DFT results

calcium titanate-type Al₂MgO₄ / HSE / theoretical band gap: 7.13 eV
3R-InAgO₂ / DFT-LDA / theoretical band gap: 0.28 eV [experiment: band gap = 2.05 eV (3-layer polytype, powder, diffuse reflectance)]